Calculated properties

We ran HISS on Ga3AlBN5 in R3m and found that its calculated minimum direct band gap is 4.671 eV.
We ran DFT (PBEsol) on FeZr2 in I4/mcm and found that its cell volume per atom is 18 Å³/atom. Measurements on it find a volume of 19.01 Å³/atom (diffraction).
When Zr4N2TeSe in P-6m2 is calculated with N12, the E_f is -1.3 eV/atom.
We ran Tersoff (force field) on Ge3Si5 in R3m (remark: without LO-TO splitting) and found that its ω_max(Γ) is 513 1/cm.
When PSI in P3m1 is calculated with HSE06+D3, the calculated E_gap is 1.7 eV.
We ran hybrid DFT (HSE06) on Nb6PdAu in Pm-3 and found that its mean density of states in a window of roughly ±0.4 eV centred on E_F is 0.873 states/eV per atom.
When Ti6PtGa in Pm-3 is calculated with PET-MAD-S 1.6 (machine-learned potential) (remark: without LO-TO splitting), the ω_max(Γ) is 289 1/cm.
When VNb2Pt in P42/mmc is calculated with PET-OMat-S (machine-learned potential), the cell volume per atom is 16 Å³/atom.
We ran DFT (r2SCAN) on aluminium nitride in P42/mnm (-3% uniaxial strain along [110]) and found that its E(ε) − E(0) is 9.890 meV per atom and its tension-positive uniaxial stress is -9.462 GPa.
We ran PET-MAD-S 1.6 (machine-learned potential) on FrCsAgScCl6 in F-43m and found that its G_Hill is 14.90 GPa, its Young's modulus (Voigt–Reuss–Hill average) is 38.19 GPa, its C11 is 51.88 GPa, its C12 is 17.72 GPa, its C44 is 13.60 GPa and its Hill-averaged Poisson ratio is 0.281.
We ran r2SCAN+D3(BJ) on NbHf2SiC4 in P3m1 (on the lattice of NbTi2SiC4) and found that its mean density of states in a window of roughly ±0.2 eV centred on E_F is 0.339 states/eV per atom.
When SrRuO4F in C2/m is calculated with DFT (PBEsol), the mass per unit volume is 3.361 g/cm3, the mean distance to the closest neighbouring atom is 1.883 angstrom, the unit-cell parameter a is 9.923 angstrom, the lattice parameter b is 7.867 angstrom, the lattice parameter c is 7.150 angstrom and the angle between the a and c axes of the conventional cell is 105.9 degrees.